Calculated properties

DFT (r2SCAN) predicts that Pb$_{8}$S$_{5}$SeTe$_{2}$ (P2/m, No. 10) (+4.5% uniaxial strain along [001]) has a calculated energy band gap of 0.22 eV.
DFT (PBEsol) gives nickel gold sulfide (Ni$_{3}$AuS) (Pm$\bar{3}$m, No. 221) a calculated energy band gap of 0.00 eV.
AM05 gives Hg$_{5}$ZnS$_{4}$TeSe (Pm, No. 6) a calculated energy band gap of 0.00 eV.
HSE06@PBE gives HfWO5 (C2/m) (-0.5% uniaxial strain along [001]) a calculated energy band gap of 3.75 eV.
revTPSS predicts that Pd3InSn2 (P6/mmm) (P6/mmm order with 30% unlike pairs) has a calculated energy band gap of 0.00 eV.
DD-RSH-CAM predicts that beryllium cadmium tin oxide (BeCdSnO$_{4}$) (I$\bar{4}$, No. 82) has a calculated energy band gap of 4.57 eV.
hybrid DFT (HSE06) predicts that Cs$_{2}$HfClBr$_{5}$ (I4mm, No. 107) (on the lattice of Cs2TiClBr5) has a calculated energy band gap of 4.36 eV.
LDA (VWN) gives Pd7Au2 (P-31m) a calculated energy band gap of 0.00 eV.
hybrid DFT (HSE06) gives gadolinium yttrium oxide (GdYO$_{4}$) (Cm, No. 8) (on the lattice of LuYO4) a calculated energy band gap of 5.75 eV.
hybrid DFT (HSE06) predicts that AgF2H (R-3m) (+2% biaxial strain in the (0001) plane) has a calculated energy band gap of 3.49 eV.
WC gives intermetallic Ag$_{3}$Au$_{3}$In$_{2}$ (C2, No. 5) a calculated energy band gap of 0.00 eV.
hybrid DFT (HSE06) gives NbPt$_{2}$Se$_{4}$STe (Cm, No. 8) a calculated energy band gap of 0.00 eV.
HSE06+D3 gives C28H10F8Se4 (P21/c) (on the lattice of C28H10F8S4) a calculated energy band gap of 2.02 eV.
DFT (PBEsol) gives Ca$_{3}$OTe$_{2}$ (P$\bar{3}$m1, No. 164) a calculated energy band gap of 0.85 eV.
In experiments on unstrained Nb3B4 (Immm), the band gap is 0 eV (metallic, no gap). DFT (r2SCAN) predicts that Nb3B4 (Immm) (+1.6% biaxial strain in the (010) plane) has a calculated energy band gap of 0.00 eV.
AM05 gives SrMg2Sb2O8 (P-3) a calculated energy band gap of 2.28 eV.
DFT (r2SCAN) gives TiPt4Al3 (P4/mmm) a calculated energy band gap of 0.00 eV.
hybrid DFT (HSE06) predicts that calcium bismuth tantalum oxide (Ca$_{2}$BiTaO$_{6}$) (Fm$\bar{3}$m, No. 225) has a calculated energy band gap of 2.88 eV.
As measured, unstrained Cr2B (Fddd) has a band gap of 0 eV (a metal, no gap). DFT (PBEsol) predicts that Cr2B (Fddd) (+4.5% uniaxial strain along [100], other dimensions held) has a calculated energy band gap of 0.00 eV.
Experimentally, unstrained Ta2N (hexagonal, P63/mmc) has a band gap of 0 eV (metallic, no gap). DFT (LDA) gives hexagonal tantalum heminitride (P$\bar{3}$1m, No. 162) (-2.4% uniaxial strain along [1-100]) a calculated energy band gap of 0.00 eV.
vdW-DF-cx gives intermetallic Ba$_{3}$SrTa$_{4}$Ir$_{4}$ (I4mm, No. 107) a calculated energy band gap of 0.00 eV.
DFT (r2SCAN) predicts that intermetallic Pt$_{2}$Pb$_{3}$ (P$\bar{3}$m1, No. 164) (on the lattice of Pt2In3) has a calculated energy band gap of 0.00 eV.
r2SCAN+rVV10 gives intermetallic CrCu$_{3}$ (I4/mmm, No. 139) a calculated energy band gap of 0.00 eV.
When PbSe0.5Te0.5 (alloy, Fm-3m) is measured, the band gap is 0.3 eV (300 K, optical gap). hybrid DFT (HSE06) gives ordered PbSe$_{0.5}$Te$_{0.5}$ (Imma, No. 74) a calculated energy band gap of 0.57 eV.